Calculations on PbZnSSe [P3m1] with DFT (PBE) yield an electron effective mass of 0.42 m_0.
Calculations on tetragonal sodium orthovanadate [#121] (in the unit cell of Ag₃VO₄) with DFT (PBEsol) yield an electron effective mass of 2.31 m_0.
With DFT (PBE), we obtain for tetragonal RbKBrI [#123] (+3.6% (001) biaxial strain, out-of-plane dimension fixed) an electron effective mass of 0.38 m_0.
Calculations on pyrophanite (manganese titanate) [#148] with r2SCAN meta-GGA (remark: doubtful) yield an electron effective mass of 2.73 m_0.
With DFT (PBEsol), we obtain for monoclinic HfSnS₄ [#8] an electron effective mass of 0.47 m_0.
Calculations on rock-salt potassium bromide [#225] with r2SCAN meta-GGA yield an electron effective mass of 0.39 m_0. Experiment gives it an electron mass of 0.71 m_e (rock salt, polaron mass).
Calculations on Mg2Hg2STe3 [Pmm2] with DFT (PBEsol) yield an electron effective mass of 0.07 m_0.
With DFT (PBEsol), we obtain for rhombohedral Zn₅Se₂Te₃ [#160] an electron effective mass of 0.09 m_0.
Calculations on orthorhombic Al₃PAs₂ [#36] with mBJ (remark: doubtful) yield an electron effective mass of 0.34 m_0.
With DFT (PBEsol), we obtain for tetragonal Ba₂ScGaO₄F₂ [#139] an electron effective mass of 0.48 m_0.
Calculations on θ-aluminum oxide [#12] ((001) plane strained biaxially by +1.6%) with DFT (PBEsol) yield an electron effective mass of 0.36 m_0.
Calculations on ScInN2 [Cm] with DFT (PBEsol) yield an electron effective mass of 0.47 m_0.
With DFT (PBEsol), we obtain for MgB2H8 [P42nm] (-1% biaxial strain in the (100) plane) an electron effective mass of 0.60 m_0.
Calculations on monoclinic CsNa₃S₂ [#12] with DFT (PBEsol) yield an electron effective mass of 0.30 m_0.
With PBEsol+D3(BJ), we obtain for wurtzite zinc sulphide [#186] (-3.6% [112̄0] uniaxial strain) an electron effective mass of 0.18 m_0. As measured, unstrained ZnS (P63mc) has an electron mass of 0.28 m_e (experimental value quoted from Madelung's 1992 compilation).
With DFT (PBE), we obtain for orthorhombic GeSiO₄ [#20] (-1% [001] uniaxial strain) an electron effective mass of 0.53 m_0.
Calculations on rhombohedral Ga₅AlAs₆ [#146] with DFT (PBE) yield an electron effective mass of 0.03 m_0.
Calculations on LaLuAl2O6 [I-42m] (at 6 GPa) with r2SCAN+D3(BJ) yield an electron effective mass of 0.68 m_0.
Calculations on rhombohedral ScBi₂AlO₆ [#146] ((0001) plane strained biaxially by +3%) with AM05 yield an electron effective mass of 0.53 m_0.
Calculations on orthorhombic K₅PS₄Cl₂ [#38] (in the unit cell of Ag₅PS₄Cl₂) with revPBE yield an electron effective mass of 1.10 m_0.
With DFT (PBE), we obtain for rhombohedral ScLaBiAlO₆ [#146] an electron effective mass of 1.78 m_0.
Calculations on orthorhombic AlBN₂ [#38] (under 1 GPa) with rev-vdW-DF2 (remark: doubtful) yield an electron effective mass of 0.51 m_0.
Calculations on rhombohedral GeBiSbS₄ [#160] with DFT-LDA (remark: doubtful: the gap is so narrow that the bands may be inverted) yield an electron effective mass of 0.16 m_0.
With DFT-LDA, we obtain for proustite silver thioarsenite (-3% [0001] uniaxial strain) an electron effective mass of 0.45 m_0.
Calculations on sinoite (disilicon dinitride oxide) (+3% (100) biaxial strain, out-of-plane dimension fixed) with r2SCAN meta-GGA yield an electron effective mass of 0.42 m_0.
Calculations on monoclinic HfSnTi₂O₈ [#3] with r2SCAN meta-GGA yield an electron effective mass of 1.38 m_0.
Calculations on rhombohedral SrCaTe₂ [#166] with DFT (PBE) yield an electron effective mass of 0.37 m_0.
With r2SCAN meta-GGA, we obtain for Ba3Zr2TiO9 [P4/mmm] an electron effective mass of 0.77 m_0.
With DFT (PBE), we obtain for hexagonal K₅NaTe₃ [#189] an electron effective mass of 0.24 m_0.
Calculations on a nanosheet of tin disulfide (+1.5% in-plane biaxial strain) with DFT (PBEsol) yield an electron effective mass of 0.38 m_0.
Calculations on KLiSnN2 [P-4m2] (-1% biaxial strain in the (100) plane) with DFT (PBEsol) yield an electron effective mass of 0.20 m_0.
Calculations on orthorhombic tungsten(VI) dichloride dioxide [#26] (-2% [100] uniaxial strain) with DFT-LDA (remark: doubtful) yield an electron effective mass of 0.65 m_0.